Calculated properties

Within r²SCAN, the (11$\bar{2}$0) surface plane of trigonal Al2 As3 In2 P1 (space group No. 156) (d$_{slab}$ = 4.1 Å) is found to have a surface energy of 0.51 J/m2. Within r²SCAN, the (11$\bar{2}$0) surface plane of hexagonal CsLuTe$_2$ (cesium lutetium telluride) (space group No. 194) (d$_{slab}$ = 6.6 Å) is found to have a surface energy of 0.44 J/m2. Within optPBE-vdW, rhombohedral Ca-Pd-Au-Ag compound Ca$_4$PdAu$_2$Ag (space group No. 166) is found to have a DOS within ~0.2 eV of E$_F$ of 0.645 states/eV per atom. Within HSE, $\mathrm{V_{N}}^{0}$ in hexagonal Cr$_2$RhN (chromium rhodium nitride) (space group No. 187) (relative to the pure elements, supercell of 36 atoms) (remark: doubtful: it includes the strain energy of another functional's geometry) is found to have a defect formation enthalpy ΔH$_f$ of 3.04 eV. $\mathrm{Cl_{i}}^{0}$ in orthorhombic Cl5 Cs2 Ir1 O1 (space group No. 63) (cell size N$_{atoms}$ = 36) was studied in GGA-PBEsol, where its total spin moment per cell equals 7 Bohr magnetons and its largest local spin magnetic moment μ$_{spin}$ equals 0.783 Bohr magnetons. hexagonal Ba1 Cd1 O1 S1 (space group No. 186) was studied in PBEsol+D3 (remark: doubtful), where its hole effective mass m$_h$* harmonically averaged over directions equals 2.961 m0. monoclinic Ru-Ir compound RuIr$_3$ (space group No. 12) was studied in DFT-LDA, where its DOS within ~0.4 eV of E$_F$ equals 0.921 states/eV per atom. monoclinic ZrS$_3$ (zirconium sulfide) (space group No. 11) was studied in TASK, where its theoretical largest E$_g$ near the Fermi energy equals 1.915 eV and its theoretical energy gap between occupied and unoccupied states equals 1.915 eV. Experimentally, it has a band gap of 2.0 eV (roughly, at an unstated temperature). FeVO4 (space group Pnc2) was studied in r²SCAN (remark: not the ground state), where its largest local spin magnetic moment μ$_{spin}$ equals 3.994 Bohr magnetons. In experiments on FeVO4 (P-1), the ordered moment is 4.51 μB (for Fe, the largest of three sites, along the ellipse's major axis, at 2 K, by neutron diffraction). $\mathrm{Pt_{Ir}}$ in trigonal Ir-Sn compound IrSn (space group No. 164) (site fraction 1/18) was studied in HSE, where its DOS within ~0.4 eV of E$_F$ equals 0.316 states/eV per atom. The (11$\bar{2}$0) surface plane of rhombohedral AgBr$_3$ (silver bromide) (space group No. 166) (d$_{slab}$ = 12.5 Å) was studied in PET-OMAD-S (machine-learned potential), where its surface energy equals 0.11 J/m2. Within MS1, Si substituting for Ga in Ca3Ir2Ga (space group R-3c) (1 in 4) is found to have a DOS within ~0.4 eV of E$_F$ of 0.503 states/eV per atom. Within GGA-PBEsol, $\mathrm{Ni_{i}}^{0}$ in trigonal La-Pt-Ni-In compound La$_3$Pt$_2$NiIn$_3$ (space group No. 157) (cell size N$_{atoms}$ = 27) (remark: doubtful: the average over energy may be far from the value at the Fermi level itself, and can even change the other way) is found to have a DOS within ~0.4 eV of E$_F$ of 0.637 states/eV per atom. hexagonal SrCuP (strontium copper phosphide) (space group No. 187) was studied in PBEsol+D3, where its DOS within ~0.4 eV of E$_F$ equals 0.246 states/eV per atom. $\mathrm{Mg_{Sc}}^{0}$ in tetragonal Mg-Sc compound Mg$_7$Sc (space group No. 139) (72-atom cell, Mg-rich growth conditions) was studied in GGA-PBEsol, where its defect formation enthalpy ΔH$_f$ equals 0.32 eV. A neutral O vacancy (site 3 of 4) in BaNpP2O8 (space group C2/c) (48-atom cell) was studied in GGA-PBEsol, where its total spin moment per cell equals 12 Bohr magnetons and its largest local spin magnetic moment μ$_{spin}$ equals 2.668 Bohr magnetons. Within r²SCAN, Cd2SnSe3S (space group Cm) is found to have a hole effective mass m$_h$* harmonically averaged over directions of 0.458 m0 and an energy of mixing ΔE$_{mix}$ (reference states: Cd$_2$SnSe$_4$ and Cd$_2$SnS$_4$, both in space group I$\bar{4}$2m) of 1.696 meV atom⁻¹. The (110) surface plane of cubic CsBaIrH$_6$ (cesium barium iridium hydride) (space group No. 216) (d$_{slab}$ = 11.7 Å) was studied in MACE-MPA-0 (machine-learned potential), where its surface energy equals 0.23 J/m2. Within r²SCAN, tetragonal Co-Pt-Cu compound CoPtCu$_2$ (space group No. 119) is found to have a volume of 12.5 Å^3/atom. monoclinic Mn-Co-Ni compound Mn$_2$CoNi$_{12}$ (space group No. 12) was studied in MACE-MPA-0 (machine-learned potential), where its G$_H$ equals 86.66 GPa, its Hill Young's modulus E$_H$ equals 223.3 GPa, its highest zone-center phonon frequency of the computed cell equals 265.8 cm⁻¹, its energy of mixing ΔE$_{mix}$ (reference states: CoNi$_4$ and MnNi$_4$, both in space group R$\bar{3}$m) equals -11.72 meV atom⁻¹, its ν$_{VRH}$ equals 0.288 and its polycrystalline longitudinal elastic wave velocity v$_l$ equals 5.785 km/s. orthorhombic S5 Sc8 Se1 Sn2 (space group No. 71) was studied in GGA-PBEsol, where its incompressibility equals 91 GPa. Within r²SCAN, $\mathrm{Al_{Pt}}$ (site 1 of 5) in tetragonal Pt-In-Sn compound Pt$_{12}$InSn$_3$ (space group No. 123) (site fraction 1/24) is found to have a lattice constant a of 4.043 Å, a lattice constant c of 15.92 Å, an average nearest-neighbor distance at the 12-coordinate dopant site of 2.797 Å and a change in cell volume per atom of -0.011 %. The (010) surface plane of monoclinic Co-Pd-Ni compound CoPdNi$_3$ (space group No. 8) (d$_{slab}$ = 5.1 Å) was studied in r²SCAN, where its theoretical VBM–CBM gap equals 0.00 eV. Within HSE, Bi substituting for Te (site 2 of 5) in Hg7Se2Te5 (space group Cm) (10% Bi) is found to have a theoretical energy gap between occupied and unoccupied states of 0.000 eV. The (010) surface plane of orthorhombic O4 S1 Te1 (space group No. 46) (d$_{slab}$ = 12.3 Å) was studied in BEEF-vdW (remark: doubtful: it includes the strain energy of another functional's geometry), where its surface energy equals 0.39 J/m2. Within GGA-PBEsol, orthorhombic C1 Ge1 Si1 Sn1 (space group No. 25) is found to have a DOS within ~0.4 eV of E$_F$ of 0.226 states/eV per atom. The (010) surface of RhPt2Ge4 (space group C2/m) (8.4 Å film) was studied in vdW-DF2, where its DOS within ~0.2 eV of E$_F$ equals 0.482 states/eV per atom. Within GGA-PBEsol, the (110) surface plane of fluorite-type PtSn$_2$ (d$_{slab}$ = 11.4 Å) is found to have a work function of 4.53 eV. Within BEEF-vdW, $\mathrm{Si_{Ge}}$ in tetragonal YPdZnGe$_2$ (yttrium palladium zinc germanide) (space group No. 119) (site fraction 1/10) is found to have a DOS within ~0.4 eV of E$_F$ of 0.246 states/eV per atom. Within r2SCAN+rVV10, rhombohedral Ca1 Cu3 Ge1 O12 Si3 (space group No. 148) is found to have a total magnetic moment per atom of 0.15 μB/atom. Within GGA-PBEsol, the (100) surface plane of orthorhombic PbO$_2$ (lead oxide) (space group No. 58) (d$_{slab}$ = 12.5 Å) is found to have an ionization potential (IP) of 7.67 eV. Sb substituting for Si (site 5 of 6) in Sn2Ge2Si3 (space group P1) (1 in 12) was studied in GAM (remark: doubtful: it includes the strain energy of another functional's geometry), where its energy of substitution equals 0.66 eV.